{"formula": "KSrRhH6", "sg": "F-43m", "case": "+1% biaxial strain in the (110) plane", "xc": "r²SCAN+D3(BJ)-ATM", "static permittivity": 8}
{"formula": "Cd2Mg2S3Se", "sg": "R3m", "xc": "DFT-PBEsol", "static permittivity": 8}
{"formula": "LaZrBiO6", "sg": "P312", "xc": "r²SCAN+D3(BJ)-ATM", "static permittivity": 20}
{"formula": "tetragonal CsMg4Bi3", "sg": "P4/mmm", "xc": "DFT-PBEsol", "remark": "doubtful", "static permittivity": 18}
{"formula": "Cs2Li3H5", "sg": "C2/m", "xc": "DFT-PBEsol", "static permittivity": 25}
{"formula": "tetragonal K2HfCl4Br2", "sg": "I4/m", "case": "same cell size and shape as Rb2HfCl4Br2", "xc": "DFT-r2SCAN", "static permittivity": 7}
{"formula": "rhombohedral zinc hexafluorozirconate", "sg": "R-3", "case": "uniaxially strained by +1.6% along [0001]", "xc": "DFT-r2SCAN", "static permittivity": 7}
{"formula": "orthorhombic KRbCl2F2", "sg": "Cmcm", "xc": "DFT-PBEsol", "static permittivity": 9}
{"formula": "tetragonal BaYO2Cl", "sg": "P4mm", "xc": "DFT-PBEsol", "static permittivity": 9}
{"formula": "vacancy-ordered double perovskite cesium hexabromostannate", "xc": "DFT-r2SCAN", "static permittivity": 6}
{"formula": "hexagonal BaPdO3", "sg": "P63mc", "case": "+2.4% axial strain along [11-20] at fixed cross-section", "xc": "DFT-PBEsol", "static permittivity": 16}
{"formula": "CdS", "sg": "R3m", "xc": "DFT-PBEsol", "remark": "doubtful", "static permittivity": 10, "experiment": "CdS (wurtzite, zincblende): static permittivity = 8.9 (300 K)"}
{"formula": "hexagonal NaIrS2", "sg": "P63/mmc", "xc": "DFT-PBEsol", "remark": "doubtful", "static permittivity": 14}
{"formula": "tetragonal CsPb2F5", "sg": "I4/mmm", "case": "uniaxially strained by -1.6% along [100]", "xc": "DFT-PBEsol", "static permittivity": 17}
{"formula": "monoclinic Mg6SSe2Te3", "sg": "Pm", "case": "ε_biax = -2.4% in the (100) plane", "xc": "DFT-PBEsol", "static permittivity": 8}
{"formula": "hexagonal Al4SiC4", "case": "uniaxially strained by +0.75% along [11-20]", "xc": "DFT-r2SCAN", "static permittivity": 15}
{"formula": "orthorhombic ordered Rb0.5Li0.5Br", "sg": "Immm", "case": "at 1.5 GPa", "xc": "r²SCAN+D3(BJ)-ATM", "static permittivity": 6}
{"formula": "MgLa2SiO6", "sg": "I4/m", "case": "+2.4% biaxial strain in the (001) plane, other dimensions held", "xc": "DFT-PBEsol", "static permittivity": 32}
{"formula": "CsRb3Pt2H4", "sg": "Amm2", "xc": "DFT-PBEsol", "remark": "doubtful", "static permittivity": 10}
{"formula": "monoclinic Cs4AuCuAs2", "sg": "C2/m", "case": "uniaxially strained by +1.5% along [100]", "xc": "DFT-r2SCAN", "remark": "doubtful", "static permittivity": 12}
{"formula": "tetragonal Ag2HgSiS4", "sg": "I-42m", "xc": "DFT-PBEsol", "remark": "doubtful", "static permittivity": 14}
{"formula": "CaSnSi2O7", "sg": "C2", "xc": "r²SCAN+D3(BJ)", "static permittivity": 9}
{"formula": "orthorhombic ordered Mg0.5Zn0.5O", "sg": "Pmc21", "xc": "DFT-PBEsol", "static permittivity": 8}
{"formula": "monoclinic Na2YBiTe3Se", "sg": "Pm", "case": "ε_biax = -2% in the (010) plane", "xc": "DFT-PBEsol", "static permittivity": 22}
{"formula": "rhombohedral ordered Sc0.25Al0.75N", "sg": "R3m", "case": "ε_biax = +1.5% in the (0001) plane", "xc": "r²SCAN+D3(BJ)-ATM", "static permittivity": 10, "experiment": "Sc0.25Al0.75N (alloy, wurtzite, P63mc): static permittivity = 22 (film, along c, 300 K, capacitance-voltage)"}
{"formula": "Na2GeMoN4", "sg": "I-4", "case": "+1.6% uniaxial strain along [001]", "xc": "DFT-PBEsol", "static permittivity": 13}
{"formula": "monoclinic CaSbO2Cl", "sg": "P21/m", "xc": "DFT-r2SCAN", "static permittivity": 12}
{"formula": "A-type yttria", "case": "ε_biax = +2.4% in the (0001) plane", "xc": "DFT-r2SCAN", "static permittivity": 21, "experiment": "unstrained Y2O3 (Ia-3): static permittivity = 15 (approximate value)"}
{"formula": "monoclinic Cs2HOCl", "sg": "P21/m", "case": "same cell size and shape as Rb2HOCl", "xc": "DFT-r2SCAN", "static permittivity": 6}
{"formula": "cubic NaCaCoH6", "sg": "F-43m", "xc": "DFT-PBEsol", "static permittivity": 9}
{"formula": "GaAl4P5", "sg": "I-4", "case": "+1% biaxial strain in the (110) plane, other dimensions held", "xc": "DFT-r2SCAN", "static permittivity": 10}
{"formula": "trigonal MgZn2S2Se", "sg": "P3m1", "xc": "DFT-PBEsol", "static permittivity": 9}